First-principles data

crystal; symmetry; case; method; remark; result; observed
cubic BZO; Pm-3m, no. 221; at 5 gigapascals; PET-MAD-S 1.6 (machine-learned potential); without LO-TO splitting; highest optical phonon frequency at Γ 523 1/cm; BaZrO3 (cubic perovskite, Pm-3m) at ambient pressure: highest zone-centre phonon 516 cm⁻¹ (single crystal, infrared reflectivity with Kramers-Kronig analysis)
Ca2PH; P-6m2, no. 187; at 6 gigapascals; optB88-vdW; -; hole eff. mass (directional harmonic avg.) 1.094 m₀; -
w-boron nitride; P6_3mc, no. 186; biaxially strained by +1.6% in the (11-20) plane, cell otherwise fixed; vdW-DF-cx; -; calculated smallest valence-to-conduction band gap at the same k-point 8.070 eV; BN (hexagonal (h-BN), P63/mmc): smallest direct gap 6.4 eV (film, 300 K, photocurrent spectroscopy)
InZr2C MAX phase; P6_3/mmc, no. 194; (0001) in-plane biaxial strain of -3%; MACE-MPA-0 (machine-learned potential); -; atomic volume 17.6 Å3/atom; -
Ta2SrBa3O9; P-3m1, no. 164; (11-20) in-plane biaxial strain of -1%; AM05; -; effective mass of electrons 0.67 m₀; -
HfZrSiGeO8; I-4; +1.12% shear strain between [110] and [001]; PBE0@PBE; -; calculated energy band gap 6.87 eV; -
gamma titanium aluminide; -; -; PBEsol; -; "near-Fermi-level density of states (DOS, window half-width ≈ 0.2 eV) 0.907 states/eV per atom; avg. Fermi velocity vF 3.697 10⁵ m/s; Hill-averaged shear modulus GH 72.20 GPa; Hill Young's modulus EH 180.5 GPa; elastic stiffness constant C11 207.8 GPa; elastic stiffness constant C12 63.68 GPa"; TiAl (γ, P4/mmm): shear modulus 75.7 GPa (298 K), Young's modulus 175 GPa
PtAgMg2; Fm-3m, no. 225; at 8 gigapascals; PBEsol; -; atomic volume 15.3 Å3/atom; -